Q: What does PBE give for trigonal yttrium scandium indium nitride (YScInN₃) (space group P3m1)?
A: The atomic volume is 13.1 Å3/atom.

Task: estimate the GFN1-xTB (tight binding) result for Ge3C (space group P3m1) (-1.6% uniaxial strain along [11-20]).
Answer: atomic volume 18.3 Å3/atom

Task: estimate the MACE-MPA-0 (machine-learned potential) result for InGaBN3 (space group Cm).
Answer: atomic volume 10.6 Å3/atom

Task: estimate the r²SCAN result for monoclinic Sn₆SiC₅ (space group Cm) (at 4 GPa).
Answer: atomic volume 16.7 Å3/atom

Task: estimate the PET-OMAD-S (machine-learned potential) result for rhombohedral TiVCN (space group R3m) (-0.5% uniaxial strain along [0001]).
Answer: atomic volume 9.0 Å3/atom

Task: estimate the PBEsol result for trigonal gold bismuth selenide (AuBiSe₂) (space group P3m1).
Answer: atomic volume 28.7 Å3/atom

Q: What does AM05 give for GaAl4P5 (space group I-4m2) (-0.5% biaxial strain in the (001) plane)?
A: The atomic volume is 20.5 Å3/atom.

Task: estimate the PBE result for trigonal indium gallium arsenide (InGaAs₂) (space group P3m1).
Answer: atomic volume 26.7 Å3/atom

Q: What does r²SCAN give for Hf4Ni7Ge6 (space group Im-3m) (+1.6% uniaxial strain along [001])?
A: The atomic volume is 14.2 Å3/atom.

Task: estimate the PET-OMAD-S (machine-learned potential) result for TaMoN2 (space group P3m1).
Answer: atomic volume 12.2 Å3/atom

Q: What does r²SCAN give for tetragonal Nb₂SnCGe₂ (space group I4̄m2)?
A: The atomic volume is 20.5 Å3/atom.

Task: estimate the MACE-MPA-0 (machine-learned potential) result for B20 cobalt monogermanide.
Answer: atomic volume 12.4 Å3/atom

Task: estimate the PBE result for monoclinic sodium cobalt zirconium chloride (NaCoZr₂Cl₁₁) (space group C2/m).
Answer: atomic volume 26.3 Å3/atom

Task: estimate the SevenNet-0 (machine-learned potential) result for Li2CdSnS4 (space group Pmn21) (+3% biaxial strain in the (010) plane).
Answer: atomic volume 24.3 Å3/atom
As measured, unstrained Li2CdSnS4 (Pmn21) has a volume of 22.48 Å³/atom (296 K, diffraction).

Task: estimate the PBE result for trigonal intermetallic Au₃Bi₃In₂Sn (space group P3m1) (+2% biaxial strain in the (0001) plane).
Answer: atomic volume 27.8 Å3/atom

Task: estimate the PET-OMat-S (machine-learned potential) result for LaPtInSi2 (space group Pmm2).
Answer: atomic volume 20.5 Å3/atom

Task: estimate the PET-OMAD-S (machine-learned potential) result for PbSn4Se5 (space group I4/mmm) (+2.4% uniaxial strain along [100]).
Answer: atomic volume 26.9 Å3/atom

Task: estimate the r²SCAN result for monoclinic HfO2 (space group P21/c).
Answer: atomic volume 11.4 Å3/atom
When it is measured, the volume is 11.53 Å³/atom (diffraction).

Q: What does EAM (force field) give for monoclinic intermetallic TiWTa₂ (space group C2/m) (C2/m order with 44% unlike pairs)?
A: The atomic volume is 17.3 Å3/atom.

Task: estimate the PET-OMat-S (machine-learned potential) result for Sc2GaAlN4 (space group R3m) (at 9 GPa).
Answer: atomic volume 9.9 Å3/atom

Q: What does r²SCAN give for CuAu-ordered Ga₂AsP?
A: The atomic volume is 21.7 Å3/atom.

Task: estimate the PET-OMat-S (machine-learned potential) result for Ti2SiGe3 (space group Cm).
Answer: atomic volume 17.8 Å3/atom

Task: estimate the MACE-MPA-0 (machine-learned potential) result for cubic sodium strontium osmium sulfide (NaSr₂OsS₆) (space group Fm3̄m) (at 6 GPa).
Answer: atomic volume 21.5 Å3/atom

Q: What does SCAN give for monoclinic WTaCSi (space group C2/m) (-1.2% biaxial strain in the (001) plane)?
A: The atomic volume is 12.6 Å3/atom.

Task: estimate the PBEsol result for tetragonal barium lead titanium oxide (BaPbTi₂O₆) (space group I4mm).
Answer: atomic volume 12.6 Å3/atom

Q: What does SevenNet-0+D3(BJ) (machine-learned potential) give for monoclinic Cu₂Cs₂Cl₃Br₃ (space group Cm) (+1.6% uniaxial strain along [010])?
A: The atomic volume is 27.9 Å3/atom.

Q: What does LDA give for FeBN2 (space group P-3m1)?
A: The atomic volume is 9.5 Å3/atom.

Q: What does PET-MAD-S 1.6 (machine-learned potential) give for tetragonal strontium lanthanum gallate (space group I4mm)?
A: The atomic volume is 13.3 Å3/atom.

Task: estimate the PBEsol result for tetragonal PZT 50/50 (space group P4/mmm).
Answer: atomic volume 13.2 Å3/atom

Q: What does PET-MAD-S 1.6 (machine-learned potential) give for D022 titanium trialuminide?
A: The atomic volume is 15.6 Å3/atom.

Q: What does PBEsol give for monoclinic aluminum gallium nitride (AlGa₂N₃) (space group Cc) (-1% uniaxial strain along [100])?
A: The atomic volume is 11.0 Å3/atom.

Q: What does PBE give for rhombohedral silver cobalt oxide (space group R3̄m)?
A: The atomic volume is 11.1 Å3/atom.